Calculated properties

Calculations on ErOF [Cmme, #67] with PET-OMat-S (machine-learned potential) yield a volume per atom of 11.5 A^3/atom.
With DFT (PBEsol), we obtain for CuK₄RbAs₂ [R3̄m] a volume per atom of 30.7 A^3/atom.
With PET-MAD-S 1.6 (machine-learned potential), we obtain for NiCo<sub>3</sub>Ge<sub>3</sub>Si [R3, #146] ((10-10) plane strained biaxially by -1.6%) a volume per atom of 11.5 A^3/atom.
With SevenNet-l3i5 (machine-learned potential), we obtain for Pd<sub>2</sub>B [Pnnm, #58] ((001) plane strained biaxially by +1.5%) a volume per atom of 13.1 A^3/atom. Experimentally, unstrained Pd2B (Pnnm) has a volume of 12.47 Å³/atom (diffraction).
Calculations on L12 TiPt<sub>3</sub> (uniaxial [001] strain of +0.5%) with MEAM (force field) yield a volume per atom of 15.4 A^3/atom. As measured, unstrained TiPt3 (Pm-3m) has a volume of 14.80 Å³/atom (diffraction).
With DFT (PBEsol), we obtain for AgNiIn<sub>2</sub> [P3m1, #156] (pressurized to 16 GPa) a volume per atom of 16.2 A^3/atom.
With DFT (r2SCAN), we obtain for Bi<sub>2</sub>RuFeO<sub>6</sub> [P4/mmm, #123] (pressurized to 20 GPa) a volume per atom of 11.1 A^3/atom.
With MACE-MPA-0 (machine-learned potential), we obtain for AgInTe2 [I-42d] (at 1 GPa) a volume per atom of 34.2 A^3/atom. Experiment gives AgInTe2 (I-42d) at ambient pressure a volume of 33.02 Å³/atom (diffraction).
Calculations on C<sub>4</sub>H<sub>8</sub>N<sub>10</sub>O<sub>8</sub> [P-1, #2] with r2SCAN+D3(BJ) yield a volume per atom of 9.5 A^3/atom. Measurements on it find a volume of 9.79 Å³/atom (296 K, diffraction).
With hybrid DFT (HSE06), we obtain for TlGa2 [I4/mmm] (remark: doubtful: it relaxed to a cell whose proportions differ from the given one's by over 8%) a volume per atom of 22.8 A^3/atom.
With CHGNet 0.3.0 (machine-learned potential), we obtain for RbPrSe2 [R-3m] (at 2 GPa) a volume per atom of 32.0 A^3/atom. As measured, RbPrSe2 (R-3m) at ambient pressure has a volume of 32.34 Å³/atom (153 K, diffraction).
With r2SCAN+D3(BJ), we obtain for VS<sub>2</sub> [R3m, #160] (pressurized to 0.5 GPa) a volume per atom of 17.1 A^3/atom.